Calculated properties

Formula	Space group	System	Functional	Remark	Result	measured
Be2ZnSe2Te	I-4m2	-	PBEsol	-	volume 20 Å³ per atom	-
Ag3CuSe2	R32	-0.5% biaxial strain parallel to (11-20)	LDA	-	density of states within about 0.2 eV of the Fermi level 0.048 states/eV per atom; energy relative to the unstrained cell 0.328 meV/atom; mean in-plane stress, positive in tension -0.548 GPa	-
ScGaAl2O6	P-3m1	+3% strain along the [0001] axis, no transverse cell relaxation	PBEsol	-	energy relative to the unstrained cell 8.598 meV/atom; uniaxial stress, positive in tension 9.439 GPa	-
NbGeO4	Cmmm	+1% biaxial strain parallel to (001)	r2SCAN	-	longest distance from Nb to its first shell of neighbours 2.059 Å; strain normal to the (001) plane -0.744 %	-
Mg2TiO4	Imma	-	evGW0@r²SCAN	-	computed band gap 7.0 eV	-
KLaSn2O6	P4/mmm	+2.4% strain along the [100] axis, no transverse cell relaxation	r2SCAN	doubtful	hole mass (harmonic mean over directions) 1.892 m_e; energy relative to the unstrained cell 6.456 meV/atom	-
PtBiSn6	R-3	-	vdW-DF3-opt2	-	formation energy -0.1 eV per atom	-
ordered Co3PtSi0.5Ge1.5	P3m1	-	PBEsol	-	magnetic moment 0.2 μB per atom	-
ordered CuGa0.5Al0.5S2	P1	-	MACE-MPA-0 (machine-learned potential)	-	formation energy -0.7 eV per atom	-
Zr4Pd3Au	Pm	-	r2SCAN	-	volume 19 Å³ per atom	-
C6H8N8O8	C2/m	at 6 GPa	r²SCAN+D3(BJ)	-	volume 8 Å³ per atom	C6H8N8O8 (C2/m) at ambient pressure: volume 9.69 Å³/atom (294 K, diffraction)
cesium monoantimonide (CsSb)	P21/c	-	r2SCAN	-	volume 48 Å³ per atom	CsSb (P212121): volume 46.16 Å³/atom (diffraction)